First-principles data

| compound | symmetry | case | functional | remark | result | experiment |
|---|---|---|---|---|---|---|
| orthorhombic Hg4PTe2Br | Pmm2, orthorhombic | on the lattice of Cd4PTe2Br | PBE | doubtful | density of states within about 0.2 eV of the Fermi level 0.020 states/eV per atom | - |
| cubic CuCr2O4 | Fd-3m, cubic | - | PBEsol | - | energy of formation -1.67 eV/atom | CuCr2O4 (I41/amd): formation enthalpy -1293 kJ/mol, or -1.9151 eV/atom (298 K) |
| Cs2Se | - | isolated sheet | r²SCAN | - | electron affinity 0.62 eV | - |
| rhombohedral LiOH | R3m, rhombohedral | -1.5% uniaxial strain along [0001] | PBEsol | - | energy relative to the unstrained cell 0.750 meV/atom; uniaxial stress, positive in tension -1.535 GPa | - |
| orthorhombic InAl2SbAs2 | Imm2, orthorhombic | - | PBEsol | - | energy of formation -0.24 eV/atom | - |
| MgCd2ZnTe4 | Cm | +4.5% shear strain between [100] and [010] | r²SCAN | - | hole mass (harmonic mean over directions) 0.295 m_e; energy relative to the unstrained cell 2.514 meV/atom; shear stress 0.539 GPa | - |
| ordered W0.5Mo0.5Se2 | - | isolated sheet, +3% biaxial strain in its plane | PBEsol | - | electron affinity 4.09 eV | - |
| TaCrMoC3 | P3m1 | - | PBEsol | - | energy of formation -0.16 eV/atom | - |
| InS | C2/m | - | LDA | - | volume 22.2 Å³/atom | InS (Pnnm): volume 23.29 Å³/atom (diffraction) |
| trigonal WVMo2Te8 | P3m1, trigonal | - | LDA | - | largest spin moment on one atom 0.718 μB | - |
| trigonal ordered Mg0.25Cd0.375Zn0.375O | P3m1, trigonal | +1.2% biaxial strain in the (11-20) plane | PBEsol | - | lattice constant a 3.373 Å; lattice constant c 22.31 Å; density 5.437 g/cm³; mean distance to the nearest neighbour 2.010 Å; shortest distance from Cd to its first shell of neighbours 2.156 Å; longest distance from Cd to its first shell of neighbours 2.216 Å | - |
| trigonal Ge6Si5C | P3m1, trigonal | - | PET-MAD-S 1.6 (machine-learned potential) | - | bulk modulus 86 GPa | - |
| ZrTi2SnS8 | - | isolated sheet, +2% biaxial strain in its plane | PBEsol | - | ionization energy 6.31 eV | - |
| MnP-type PtGe | - | - | PBE | - | density of states within about 0.2 eV of the Fermi level 0.260 states/eV per atom | - |
| rhombohedral ordered Ga0.5Al0.5P | R3m, rhombohedral | - | PBE | - | lowest optical phonon at the zone centre (negative if imaginary) 93.83 cm⁻¹ | - |
| trigonal GaAl2N3 | P3m1, trigonal | +1% biaxial strain in the (0001) plane | PBEsol | - | volume 10.9 Å³/atom | - |
| KLaHf2O6 | Fm-3m | - | AM05 | - | mean electron mass 3.23 m_e | - |
| cubic AgCuPdBi | F-43m, cubic | - | WC | without LO-TO splitting | top optical phonon 138 cm-1 | - |
| orthorhombic Cd2GaTaP4 | Pmm2, orthorhombic | on the lattice of Cd2GaTaAs4 | PET-OMat-S (machine-learned potential) | - | lowest optical phonon at the zone centre (negative if imaginary) 51.98 cm⁻¹ | - |
| trigonal RuCoNiSi6 | P3m1, trigonal | at 20 GPa | PBE | - | density of states within about 0.2 eV of the Fermi level 0.306 states/eV per atom | - |
| orthorhombic ordered Hf0.25Zr0.25Ti0.5N | Pmmm, orthorhombic | - | LDA | - | volume 10.4 Å³/atom | - |
| Li2V6O13 | C2/m | - | PBE+U | - | largest spin moment on one atom 1.110 μB | - |
| GaS | - | sheet | PBEsol | - | lattice constant a 3.595 Å; height between the outermost atoms 4.639 Å | - |
| trigonal VSSe | P3m1, trigonal | +0.8% biaxial strain in the (0001) plane | PBE+D3(BJ) | - | calculated band gap 0.00 eV | - |